Simulation summary

We ran PBE on Sn₄S₂SeTe (C2/m) ((100)-plane biaxial strain: +1%, cell clamped out of plane) and found that its theoretical E_gap is 0.0 eV.
When Pb3SnS4 (P4/mmm) is calculated with PBEsol0, the theoretical E_gap is 1.0 eV.
When CsNaH₂ (R3̄m) is calculated with LDA, the theoretical E_gap is 1.9 eV.
When TiTa2W2Cr (C2/m) (+3.6% uniaxial strain along [100]) is calculated with PBE, the theoretical E_gap is 0.0 eV.
We ran r²SCAN on RuIr₃GeSi₃ (R3) and found that its theoretical E_gap is 0.0 eV.
When a two-dimensional crystal of Ni₂PClBr₂ is calculated with RPBE, the theoretical E_gap is 0.0 eV.
We ran PBE on WPtS₂Te₂ (P6̄m2) and found that its theoretical E_gap is 0.0 eV.
As measured, KHgAs (P63/mmc) has a band gap of 0.14 eV (single crystal, thermal activation fit of resistivity). When KHgAs (P63mc) is calculated with TPSS, the theoretical E_gap is 0.0 eV.
We ran GFN1-xTB (tight binding) on Ge₂Si₅C₅ (Cm) (at a pressure of 3 GPa) and found that its theoretical E_gap is 0.0 eV.
When HfZr3O8 (P-4m2) is calculated with HSE06@PBE, the theoretical E_gap is 6.1 eV.
Experiment gives Mg0.5Zn0.5O (alloy) a band gap of 4.5 eV (film). When MgZnO₂ (Pmc2₁) (uniaxial strain ε = +3% along [100]) is calculated with HSE06, the theoretical E_gap is 3.8 eV.
We ran GW (G0W0@PBE) on BaCa₂Bi₂ (P3̄m1) and found that its theoretical E_gap is 1.6 eV.
When InVCSn (P3m1) (at a pressure of 0.5 GPa) is calculated with LDA, the theoretical E_gap is 0.0 eV.
In experiments on unstrained BaS (Fm-3m), the band gap is 4.0 eV. We ran HSE06 on rock-salt BaS (Fm-3m) (+1% uniaxial strain along [001]) and found that its theoretical E_gap is 3.2 eV.
We ran HSE06@PBE on NaGe₂N₃ (Cmc2₁) (uniaxial strain ε = -0.75% along [010]) and found that its theoretical E_gap is 3.6 eV.
When AlNbO₄ (P4̄m2) is calculated with HSE06, the theoretical E_gap is 3.5 eV.